Ti$_{3}$Al$_{5}$ (Pmmm, orthorhombic), +1.5% isotropic strain within the (001) plane; MACE-MPA-0 (machine-learned potential); volume 16.2 Å^3/atom
Hf2SSe3 (P3m1); rev-vdW-DF2; volume 24.0 Å^3/atom
ErFe2Si3 (I4/mmm); GGA-PBE; volume 15.1 Å^3/atom
A-type Y$_{2}$O$_{3}$; LDA+U; volume 12.9 Å^3/atom [measured: Y2O3 (Ia-3): volume = 14.81 Å³/atom (diffraction)]
ordered Sn$_{0.2}$Si$_{0.8}$C (I$\bar{4}$m2, tetragonal), under 10 GPa pressure; GGA-PBE; volume 11.0 Å^3/atom
ordered W$_{0.75}$Mo$_{0.25}$S$_{2}$ (Pmm2, orthorhombic), -0.8% isotropic strain within the (010) plane; PBE+D3(BJ); volume 17.2 Å^3/atom
InS (P6$_{3}$/mmc, hexagonal); MACE-MPA-0+D3(BJ) (machine-learned potential); volume 27.1 Å^3/atom [measured: InS (Pnnm): volume = 23.29 Å³/atom (diffraction)]
Hf3Zr2N5 (Immm), -2% biaxial strain in the (100) plane; GGA-PBE; volume 11.5 Å^3/atom
NaAg$_{4}$Cl$_{5}$ (C2/m, monoclinic); PET-MAD-S 1.6 (machine-learned potential); volume 21.6 Å^3/atom
Li$_{2}$PbZrSe$_{4}$ (Pmm2, orthorhombic); GGA-PBEsol; volume 22.9 Å^3/atom
LaSb$_{5}$O$_{12}$ (R$\bar{3}$m, rhombohedral), +1.2% isotropic strain within the (0001) plane; revPBE; volume 15.8 Å^3/atom [measured: unstrained LaSb5O12 (R-3m): volume = 13.96 Å³/atom (293 K, diffraction)]
Al$_{2}$VO$_{5}$ (I4$_{1}$/amd, tetragonal); PBE+U; volume 11.5 Å^3/atom